compound & symmetry & case & lab value & theory & remark & result \\
\hline
ZrSn$_3$O$_8$ & Cm, No. 8 & - & - & HSE06 & - & calculated direct band gap 3.828 eV \\
N & R-3c, No. 167 & at 2 GPa & N2 (Pa-3): optical gap 8.5 eV (film, 6 K, VUV absorption) & HSE06+D3 & - & calculated direct band gap 8.964 eV \\
HfTiV$_2$Si$_4$ & Pmmm, No. 47 & - & - & MACE-MPA-0 (machine-learned potential) & - & B$_0$ 144 GPa \\
MnCo$_3$Fe$_2$Ni$_2$ & P-4m2, No. 115 & - & - & LDA & not the ground state; doubtful & magnetic moment per atom 0.8 μB/atom \\